DFT results

crystal, symmetry, system, functional, remark, result, observed
InAlGaN3, Pmm2, "neutral missing In atom (site 2 of 2), 24-atom cell", HSE06@PBE, doubtful, computed largest gap near E_F 0.789 eV, -
In4TeSe2S, P3m1, -, PBE+D3, -, computed largest gap near E_F 0.321 eV; computed electronic gap between occupied and empty levels 0.321 eV, -
Sc2O2S, P6_3/mmc, -, PBEsol, -, computed largest gap near E_F 1.939 eV; computed electronic gap between occupied and empty levels 1.939 eV, -
α-quartz GeO2, P3_121, "neutral missing O atom, 27-atom cell", HSE06@PBE, -, computed largest gap near E_F 4.639 eV; computed electronic gap between occupied and empty levels 4.639 eV, "undoped GeO2 (hexagonal, quartz type, P3121): band gap 6.6 eV"
SrTiO3, P4/mmm, "Cl substituting for O (site 2 of 2), under +1.5% of biaxial strain in the (001) plane, 1 in 18", PBEsol, -, computed largest gap near E_F 1.876 eV; computed electronic gap between occupied and empty levels 0.000 eV, undoped SrTiO3 (Pm-3m): band gap 3.2 eV (298 K)
Ba4ICl7, Pm, -, PBE+D3, -, computed largest gap near E_F 4.131 eV; computed electronic gap between occupied and empty levels 4.131 eV, -
Sc2AlN3, C2/m, -, HSE06, -, computed largest gap near E_F 1.484 eV; computed electronic gap between occupied and empty levels 1.484 eV, -
Pb2ZrTiO6, I4mm, "Bi substituting for Pb, 25% Bi", PBE0, "doubtful: the moment doesn't fit the electron count, so bands are partly filled on this k-mesh", computed largest gap near E_F 2.631 eV; computed electronic gap between occupied and empty levels 0.000 eV; cell spin magnetic moment 0.750 μ_B; maximum atom-resolved spin moment 0.416 μ_B, -
WMo3Se8, Pmm2, "neutral missing Se atom (site 2 of 4), 24-atom cell", HSE06@PBE, -, computed largest gap near E_F 0.775 eV; computed electronic gap between occupied and empty levels 0.775 eV, -
WMoS2Se2, P-6m2, -, PBE+D3(BJ), -, computed largest gap near E_F 0.828 eV; computed electronic gap between occupied and empty levels 0.828 eV, "WMoS2Se2 (alloy, P63/mmc): optical gap 1.74 eV (nanostructure, UV-Vis absorbance)"
GaAl5N6, Cm, "C substituting for N (site 2 of 6), 1 in 18", HSE06@PBE, -, computed largest gap near E_F 2.917 eV; computed electronic gap between occupied and empty levels 1.230 eV; cell spin magnetic moment 1 μ_B; maximum atom-resolved spin moment 0.179 μ_B, -
RbBr, P4/mmm, "Se substituting for Br, under +1% of biaxial strain in the (001) plane, 25% Se", WC, -, computed largest gap near E_F 3.201 eV; computed electronic gap between occupied and empty levels 0.000 eV, "undoped RbBr (rocksalt, Fm-3m): band gap 7.4 eV"
wurtzite AlAs, P6_3mc, "neutral missing Al atom, 72-atom cell", HSEsol, -, computed largest gap near E_F 1.314 eV; maximum atom-resolved spin moment 0.301 μ_B, undoped AlAs (phase not stated): band gap 2.2 eV (at 0 or 4 K)
sillimanite (Al2SiO5), Pnma, -, HSE06@PBE, -, computed largest gap near E_F 6.979 eV; computed electronic gap between occupied and empty levels 6.979 eV, "band gap 9.1 eV (single crystal, XPS valence edge plus core-level electron energy loss onset)"
SrPbTi2O6, Pmm2, "N substituting for O (site 2 of 4), 8.33% N", LDA+U, -, computed largest gap near E_F 1.346 eV; computed electronic gap between occupied and empty levels 0.000 eV, Pb0.5Sr0.5TiO3 (alloy): optical gap 3.55 eV (film)
Li2TaSbO6, R3, "Ti substituting for Ta, 1 in 4", mBJ, -, computed largest gap near E_F 3.399 eV; computed electronic gap between occupied and empty levels 0.000 eV, -
wurtzite GaN, -, -, r2SCAN, -, computed largest gap near E_F 2.515 eV; computed electronic gap between occupied and empty levels 2.515 eV, "band gap 3.42 eV (wurtzite, 300 K)"
Zn2SSe, R3m, "neutral S antisite on the Se site, 28-atom cell", GLLB-SC, -, computed largest gap near E_F 2.817 eV; computed electronic gap between occupied and empty levels 2.817 eV, -
AlBN2, R3m, "neutral missing N atom (next to 1 B), 28-atom cell", PBE0, -, computed largest gap near E_F 2.854 eV; computed electronic gap between occupied and empty levels 1.720 eV; cell spin magnetic moment 1 μ_B; maximum atom-resolved spin moment 0.274 μ_B, -
SiGeO4, P-4m2, -, LDA, -, computed largest gap near E_F 2.780 eV; computed electronic gap between occupied and empty levels 2.780 eV, -
KRb2Au3Sb2, R-3m, -, PBE+D3(BJ), -, computed largest gap near E_F 1.187 eV; computed electronic gap between occupied and empty levels 1.187 eV, -
CdZnSeTe, R3m, -, PBE0@PBE, -, computed largest gap near E_F 2.254 eV; computed electronic gap between occupied and empty levels 2.254 eV, -
SiS2, P2_1/c, "B substituting for Si, 1 in 12", B3LYP, -, computed largest gap near E_F 3.191 eV; computed electronic gap between occupied and empty levels 0.906 eV; cell spin magnetic moment 1 μ_B; maximum atom-resolved spin moment 0.175 μ_B, -
BiSb3Te6, Cm, "neutral missing Te atom (site 5 of 6), 30-atom cell", B3LYP, -, computed largest gap near E_F 0.642 eV; computed electronic gap between occupied and empty levels 0.642 eV, "undoped BiSb3Te6 (alloy, R-3m): band gap 0.17 eV (FTIR absorption edge)"
In4GaAlN6, P3m1, -, LDA, -, computed largest gap near E_F 0.352 eV; computed electronic gap between occupied and empty levels 0.352 eV, -
HgMgSe2, P3m1, "Au substituting for Mg, 1 in 9", HSE06, -, computed largest gap near E_F 0.677 eV; computed electronic gap between occupied and empty levels 0.146 eV; maximum atom-resolved spin moment 0.129 μ_B, -
Al3Ga2P3As2, Cm, -, LDA, -, computed largest gap near E_F 1.191 eV; computed electronic gap between occupied and empty levels 1.191 eV, -
Ga2Al3Sb5, Cm, "neutral Al antisite on the Ga site (site 2 of 2), 30-atom cell", HSE06@PBE, -, computed largest gap near E_F 1.416 eV; computed electronic gap between occupied and empty levels 1.416 eV, -
K2CdSiSe4, I-4, -, PBE+D3(BJ), -, computed largest gap near E_F 1.940 eV; computed electronic gap between occupied and empty levels 1.940 eV, -
GeSSe, -, "neutral Se antisite on the S site in a sheet, 48-atom cell", r2SCAN, -, computed largest gap near E_F 0.349 eV; computed electronic gap between occupied and empty levels 0.349 eV, -
CdIn2Se4, P-42m, "P substituting for Se, 1 in 16", r2SCAN, -, computed largest gap near E_F 0.992 eV; computed electronic gap between occupied and empty levels 0.992 eV, "undoped CdIn2Se4 (α, P-42m): band gap 1.51 eV (300 K, indirect, absorption)"
BN, Cmc2_1, under +1.6% of biaxial strain in the (11-20) plane, HSE06@PBE, -, computed largest gap near E_F 6.519 eV; computed electronic gap between occupied and empty levels 6.519 eV, "unstrained BN (hexagonal, P63/mmc): band gap 6.4 eV (approximate)"